Simulation summary

We ran DFT-r2SCAN on Ti2Si3C5 [P3m1] (uniaxial strain ∥ [0001]: -1%) (remark: doubtful: it includes the strain energy of another functional's geometry) and found that its energy relative to the unstrained cell is 1.974 meV/atom.

We ran PET-OMAD-S (machine-learned potential) on InSc3AlN5 [Cm] and found that its shear modulus (Hill average) is 125.8 GPa, its Young's modulus (Hill average) is 312.5 GPa, its Poisson's ratio (Hill average) is 0.243, its longitudinal speed of sound in a polycrystal is 8.366 km/s, its transverse speed of sound in a polycrystal is 4.877 km/s and its elastic Debye temperature is 726.6 K.

We ran DFT (LDA) on LiAsO3 [R-3c] and found that its volume is 10 Å³/atom. Experimentally, LiAsO3 (R-3) has a volume of 9.48 Å³/atom (diffraction).

When NbVC [P3m1] is calculated with DFT-r2SCAN, the density of states within about 0.2 eV of the Fermi level is 0.406 states/eV per atom and the mean Fermi velocity is 2.709 10⁵ m/s.

When CdSn4S2Te3 [I4mm] is calculated with DFT-r2SCAN, the density of states within about 0.2 eV of the Fermi level is 0.147 states/eV per atom.

When VSe [Cmcm] is calculated with DFT-PBEsol, the lattice constant a is 3.781 Å, the lattice constant b is 5.962 Å, the lattice constant c is 5.936 Å, the density is 6.449 g/cm³ and the mean distance to the nearest neighbour is 2.552 Å.

When ordered GaP0.5As0.5 [P3m1] (in the In2PAs lattice) is calculated with DFT-PBE (remark: doubtful), the shear modulus (Hill average) is 28.75 GPa, the Young's modulus (Hill average) is 56.16 GPa, the elastic constant C11 is 57.63 GPa, the elastic constant C12 is 0.51 GPa, the elastic constant C13 is -4.43 GPa and the elastic constant C33 is 62.40 GPa.

We ran r²SCANh on Ga2AlSb3 [P6_3mc] (remark: doubtful: it includes the strain energy of another functional's geometry) and found that its energy relative to the P3m1 order with 17% unlike pairs is 0.996 meV/atom.

We ran DFT-r2SCAN on B1 LiCl (at 6 GPa) (remark: doubtful) and found that its calculated smallest direct gap is 8.051 eV. When LiCl (rock salt, Fm-3m) at ambient pressure is measured, the band gap is 9.4 eV (mostly low-temperature values).

We ran PET-OMat-S (machine-learned potential) on TaMoC2 [R-3m] (+2.4% biaxial strain in the (10-10) plane) and found that its energy relative to the unstrained cell is 20.69 meV/atom and its mean in-plane stress, positive in tension is 12.47 GPa.

When Si3C5 [P-43m] is calculated with PET-OMat-S (machine-learned potential), the lowest optical phonon at the zone centre (negative if imaginary) is 376.5 cm⁻¹.

When ordered Ge0.2Si0.8C [Cm] (uniaxial strain ∥ [010]: +3%) is calculated with RPBE+D3 (remark: doubtful: it includes the strain energy of another functional's geometry), the energy relative to the unstrained cell is 8.283 meV/atom.

When WTiN2 [P-3m1] is calculated with DFT (LDA), the density of states within about 0.2 eV of the Fermi level is 0.218 states/eV per atom and the mean Fermi velocity is 4.032 10⁵ m/s.

When Ti2IrPdSi4 [Pm] ((001)-plane biaxial strain: +3%) is calculated with MACE-MPA-0 (machine-learned potential), the energy relative to the unstrained cell is 12.24 meV/atom and the mean in-plane stress, positive in tension is 4.438 GPa.

We ran MACE-MPA-0 (machine-learned potential) on CuIn2Al3O8 [Cm] ((001)-plane biaxial strain: -1%) and found that its volume is 11 Å³/atom.

We ran MACE-MPA-0 (machine-learned potential) on HfSn2N4 [P21/m] (at 5 GPa) and found that its volume is 15 Å³/atom.

We ran DFT-PBE on ordered Cs0.5Rb0.5I4 [Pc] ((001)-plane biaxial strain: -1%) and found that its longest distance from I to its first shell of neighbours is 3.293 Å and its strain normal to the (001) plane is 0.850 %.

When PtFeSn2O6 [Cmmm] is calculated with DFT-r2SCAN, the largest spin moment on one atom is 3.690 μB.

When ordered Mg0.5Cd0.5Co2O4 [F-43m] ((110)-plane biaxial strain: +0.75%) is calculated with DFT-PBE, the volume is 10 Å³/atom.

We ran HSE06@PBE on ordered GaSe0.25S0.75 [P3m1] ((0001) in-plane biaxial strain of +1.5%, no out-of-plane cell relaxation) and found that its calculated band gap is 1.9 eV.

We ran SevenNet-l3i5 (machine-learned potential) on Ta2TiCN2 [Cm] and found that its volume is 11 Å³/atom.

When C40 NbSi2 [P6222] is calculated with PET-MAD-S 1.6 (machine-learned potential), the shear modulus (Hill average) is 146.5 GPa, the Young's modulus (Hill average) is 337.8 GPa, the elastic constant C11 is 340.7 GPa, the elastic constant C12 is 45.63 GPa, the elastic constant C13 is 75.00 GPa and the elastic constant C33 is 395.3 GPa. As measured, NbSi2 (P6222) has a shear modulus of 153.2 GPa (single crystal, resonant ultrasound spectroscopy), a Young's modulus of 362 GPa, a C11 of 380.2 GPa (single crystal, resonant ultrasound spectroscopy), a C12 of 75.9 GPa (single crystal, resonant ultrasound spectroscopy), a C13 of 88.3 GPa (single crystal, resonant ultrasound spectroscopy) and a C33 of 468 GPa (single crystal, resonant ultrasound spectroscopy).

We ran AM05 on rock-salt YS and found that its volume is 20 Å³/atom. When YS (Fm-3m) is measured, the volume is 20.65 Å³/atom (diffraction).

When TiSiO4 [P2] is calculated with DFT-PBEsol, the shortest distance from O to its first shell of neighbours is 1.626 Å and the longest distance from O to its first shell of neighbours is 1.814 Å.

When Ir2N [P63/mmc] is calculated with PET-MAD-S 1.6 (machine-learned potential), the volume is 12 Å³/atom.

We ran DFT (LDA) on PtNiTe2 [R3m] and found that its density of states within about 0.2 eV of the Fermi level is 0.501 states/eV per atom and its mean Fermi velocity is 7.031 10⁵ m/s.

We ran DFT-PBEsol on tetragonal LiInO2 ((001) in-plane biaxial strain of +3%, no out-of-plane cell relaxation) and found that its lowest optical phonon at the zone centre (negative if imaginary) is 123.7 cm⁻¹, its mean electronic relative permittivity is 4.569, its long-wavelength refractive index (mean over directions) is 2.138 and its birefringence (extraordinary less ordinary index) is -0.019.

We ran DFT-PBE on Pt3Ga3BC [Amm2] and found that its volume is 15 Å³/atom.

When PtCu3 [Pm-3m] (at 7.5 GPa) is calculated with MACE-MPA-0 (machine-learned potential), the volume is 12 Å³/atom.

When InSi2VO8 [I-4m2] is calculated with PET-MAD-S 1.6 (machine-learned potential), the shear modulus (Hill average) is 85.29 GPa, the Young's modulus (Hill average) is 226.4 GPa, the elastic constant C11 is 377.4 GPa, the elastic constant C12 is 94.14 GPa, the elastic constant C13 is 147.4 GPa and the elastic constant C33 is 450.6 GPa.

We ran rigid-ion Morse (force field) on ZrGeO4 [Cmmm] and found that its bulk modulus is 275 GPa. When ZrGeO4 (I41/a) is measured, the bulk modulus is 238 GPa (high-pressure angle-dispersive powder X-ray diffraction).

We ran DFT-r2SCAN on Li3Ag2F5 [Immm] (remark: doubtful: it includes the strain energy of another functional's geometry) and found that its formation energy is -2.3 eV/atom.